{"compound": "HfZrCN", "space_group": "P3m1", "system": "1 + 1 superlattice", "method": "DFT (PBE)", "volume [Å³/atom]": 12.4}
{"compound": "TiMoSe4", "space_group": "P-6m2", "method": "r²SCAN+D3(BJ)", "volume [Å³/atom]": 21.2}
{"compound": "α-gallium nitride", "method": "PET-MAD-S 1.6 (machine-learned potential)", "volume [Å³/atom]": 11.4, "experiment": "volume 11.52 Å³/atom (diffraction)"}
{"compound": "HfWN2", "space_group": "P-3m1", "method": "SevenNet-0 (machine-learned potential)", "volume [Å³/atom]": 10.7}
{"compound": "rock salt hafnium nitride", "method": "DFT (PBE)", "volume [Å³/atom]": 11.8, "experiment": "volume 11.53 Å³/atom (diffraction)"}
{"compound": "Rb2KAuO", "space_group": "P4/mmm", "method": "PBEsol+D3(BJ)", "volume [Å³/atom]": 29.0}
{"compound": "WMoP2SbAs", "space_group": "Cm, No. 8", "system": "(1+1) SL", "method": "DFT (PBEsol)", "volume [Å³/atom]": 16.8}
{"compound": "GeCAs2O", "space_group": "Cc, No. 9", "method": "DFT (PBEsol)", "volume [Å³/atom]": 16.3}